Within LC-ωPBE, trigonal HfSn$_2$O$_6$ (P$\bar{3}$1m) (uniaxially strained by +2.4% along [0001], zero transverse strain) is found to have a calculated smallest valence-to-conduction band gap at the same k-point of 10.55 eV, a total energy per atom referenced to zero strain of 5.569 meV/atom and a tension-positive uniaxial stress of 6.176 GPa.

monoclinic ScAlTe$_3$ (P2$_1$/m) was studied in r²SCAN (remark: doubtful), where its harmonic average of the effective mass of holes over crystal directions equals 1.054 m_0.

In the lab, TiAl2 (Cmmm) shows a volume of 16.09 Å³/atom (diffraction). Within HISS, orthorhombic TiAl$_2$ (Pmmn) is found to have a V/N of 16.3 Å³/atom.

CaLa2Pt3 (P4/mmm) was studied in PET-OMat-S (machine-learned potential), where its V/N equals 23.7 Å³/atom.

Within HISS, tetragonal IrRh$_2$Zn (I$\bar{4}$m2) is found to have a DOS near E$_F$ (about ±0.2 eV) of 0.474 states/eV per atom and an average electron speed at the Fermi level of 4.968 10⁵ m/s.

InGa2AlN2As2 (Pm) (at 6 GPa) was studied in BEEF-vdW, where its DOS near E$_F$ (about ±0.2 eV) equals 0.139 states/eV per atom.

Within GGA-PBEsol, monoclinic AuInSTe (Cc) is found to have an E$_f$ of -0.25 eV/atom.

Within SCAN, orthorhombic Cs$_2$ZnSi (Cmcm) is found to have an E$_f$ of -0.06 eV/atom.

Within HSE06, orthorhombic ordered NaBr$_{0.25}$Cl$_{0.75}$ (Amm2) (fixed Ag$_4$BrCl$_3$ cell) is found to have a calculated smallest valence-to-conduction band gap at the same k-point of 5.835 eV.

Within SevenNet-0 (machine-learned potential), ScAlSe2O6F2 (Pm) (remark: without LO-TO splitting) is found to have a highest-frequency Γ mode without LO–TO splitting of 854 cm-1.

Zn3CdSSe2Te (Pm) was studied in LC-ωPBE (remark: doubtful: it includes the strain energy of another functional's geometry), where its excess enthalpy over a mechanical mixture of Amm2 Cd$_4$SSe$_2$Te and Amm2 Zn$_4$SSe$_2$Te equals 19.99 meV/atom.

Within r²SCAN, SiAs (I4mm) is found to have a DOS near E$_F$ (about ±0.2 eV) of 0.194 states/eV per atom, an average electron speed at the Fermi level of 15.69 10⁵ m/s, a Drude plasma energy ħω_p averaged over directions of 8.101 eV, a basal-plane Drude plasma energy ħω_p of 9.671 eV, a ħω_p,c of 3.133 eV and a ⟨ρλ⟩ (orientational average) of 11.61 10⁻¹⁶ Ω m².